WC predicts that the (0001) surface of CoNi2 (P-3m1) (6.0 Å film) has a work function φ of 4.8 eV.
HSE06 predicts that nickel on the aluminum site in ScAl2Si (P4/mmm) (1 in every 16 substituted) has an energy of substitution of -0.8 eV.
LDA gives CsKTaBr4I2 (I-4m2) a cell volume per atom of 32 A^3/atom.
rVV10 predicts that UAu2 (10-10) (P6/mmm) (t_film = 4.1 Å) (remark: not the ground state) has an electronic DOS in a window of about ±0.2 eV centered on the Fermi energy of 1.785 states/eV per atom, a spin polarisation near the Fermi level of 74.49 % and a highest spin magnetic moment among all atomic sites of 2.763 μ_B.
PBEsol predicts that Fe3Pt2Ni (C2/m) has a bulk elastic modulus of 225 GPa.
PBEsol predicts that cadmium on the vanadium site in NiV2S4 (P-1) (1 in every 10 substituted) has an electronic DOS in a window of about ±0.4 eV centered on the Fermi energy of 0.683 states/eV per atom.
r2SCAN gives a neutral gallium antisite on the arsenic site in ordered Ga0.75Al0.25P0.5As0.5 (Cmm2) (32-atom supercell, referenced to the pure elements) an energy of formation of 2.8 eV.
r2SCAN gives CuSn2 (Fm-3m) a heat of formation of 0.1 eV atom⁻¹.
PBEsol predicts that Ti2VC (P6_3/mmc) has a bulk elastic modulus of 160 GPa.
PBEsol predicts that tungsten on the uranium site in Ba2UMnO6 (Fm-3m) (1 in every 4 substituted) has an energy of substitution of 2.9 eV.
PBEsol predicts that ThRuSi3 (100) (I4mm) (t_film = 6.3 Å) has a work function φ of 4.1 eV.
PBEsol predicts that TaTi2SiC4 (P3m1) has a bulk elastic modulus of 191 GPa.
LDA predicts that a neutral Te interstitial in Sc3Te4 (Pbam) (28-atom cell) has an electronic DOS in a window of about ±0.4 eV centered on the Fermi energy of 0.300 states/eV per atom.
r2SCAN predicts that Tc2P3 (C2/m) has a cell volume per atom of 14 A^3/atom.
PBEsol predicts that Pd2NiTe4 (C2/m) has an electronic DOS in a window of about ±0.2 eV centered on the Fermi energy of 0.522 states/eV per atom, an arithmetic mean of the Voigt and Reuss shear moduli of 29.64 GPa, a polycrystalline Young's modulus (Hill) of 80.52 GPa, a Poisson's ratio (Voigt–Reuss–Hill average) of 0.358, a longitudinal wave speed c_L in a polycrystal of 3.942 km s⁻¹ and a transverse wave speed c_T in a polycrystalline solid of 1.852 km s⁻¹.
optB88-vdW predicts that ScPtPdIn (F-43m) has an electronic DOS in a window of about ±0.4 eV centered on the Fermi energy of 0.503 states/eV per atom.
r2SCAN predicts that SnMoO4 (I4_1md) (remark: not the ground state; doubtful: it includes the strain energy of another functional's geometry) has a heat of formation of -2.0 eV atom⁻¹.
M06 predicts that In6N2P3As (Cm) (remark: doubtful) has a calculated largest energy gap near the Fermi level of 0.384 eV and a calculated E_LUMO − E_HOMO of 0.384 eV.
HSE06 predicts that gold on the copper site in stannite-type copper zinc tin selenide (1 in every 8 substituted) (remark: doubtful) has a calculated largest energy gap near the Fermi level of 0.497 eV. In experiments on undoped Cu2ZnSnSe4 (tetragonal, I-4), the band gap is 1.0 eV.
HSE06 predicts that iodine on the tellurium site (site 1 of 5) in ordered Mg0.25Cd0.5Zn0.25Te (C2) (1 in every 16 substituted) has a calculated largest energy gap near the Fermi level of 1.861 eV and a calculated E_LUMO − E_HOMO of 0.000 eV.
PET-OMat-S (machine-learned potential) gives CoNi5 (P-6m2) an arithmetic mean of the Voigt and Reuss shear moduli of 82.72 GPa, a polycrystalline Young's modulus (Hill) of 217.8 GPa, an elastic stiffness coefficient c11 of 329.0 GPa, an elastic stiffness coefficient c12 of 146.3 GPa, an elastic stiffness coefficient c13 of 116.9 GPa and an elastic stiffness coefficient c33 of 361.0 GPa.
LDA gives Fe2CoPd (P4/mmm) an electronic DOS in a window of about ±0.4 eV centered on the Fermi energy of 0.986 states/eV per atom, a spin polarisation near the Fermi level of -57.68 % and a highest spin magnetic moment among all atomic sites of 2.854 μ_B.
HSE06 predicts that gold on the silver site in LaAgO (P4/nmm) (1 in every 8 substituted) (remark: doubtful: it includes the strain energy of another functional's geometry) has an energy of substitution of -0.7 eV.
HSE06 predicts that digallium pentatelluride (Ga2Te5) (I4/m) has a calculated largest energy gap near the Fermi level of 1.688 eV and a calculated E_LUMO − E_HOMO of 1.688 eV. Measurements on Ga2Te5 (I4/m) find a smallest direct gap of 1.36 eV (film, optical absorption corrected for scattering).